## body-centered cubic Zr
MS-B86bl results
calculated band gap: 0.00 eV
experiment: band gap 0 eV (β (bcc), metallic, no gap)

## monoclinic NaTiPO₅ (#15), constrained to the NaZrPO₅ lattice
HSE06 hybrid DFT results
calculated band gap: 3.83 eV

## GeSe (Pmma), on the lattice of GeS
rev-vdW-DF2 results
calculated band gap: 0.00 eV
experiment: unstrained GeSe (Pnma): band gap 1.2 eV (optical)

## tetragonal SrTaO₃ (#140)
HSE12s results
calculated band gap: 0.00 eV

## trigonal LaLuO₃ (#156), ε_biax = -0.8% in the (112̄0) plane
vdW-DF-C09 results
calculated band gap: 3.97 eV
experiment: LaLuO3 (Pnma): optical gap 5.6 eV (at an unstated temperature, on a single crystal)

## orthorhombic Sc₂Ni₄SiGeC₂ (#38)
r2SCAN meta-GGA results
calculated band gap: 0.00 eV

## orthorhombic YCd₄ (#51)
r2SCAN meta-GGA results
calculated band gap: 0.00 eV

## COSe (R3m), +4.5% biaxial strain in the (10-10) plane
HSE06+D3 results
calculated band gap: 5.40 eV

## monoclinic BaSr₂CdTe₄ (#10)
DFT (PBEsol) results
calculated band gap: 0.60 eV

## K2LiMoO3F3 (R3)
HSE06 hybrid DFT results
calculated band gap: 5.62 eV

## cubic AuGeSb (#216), uniaxial ε_[110] = +3%, ε_⊥ = 0
HSE12s results
calculated band gap: 0.00 eV

## monoclinic C₄H₆O (#15)
HSE06+D3(BJ) results
calculated band gap: 5.20 eV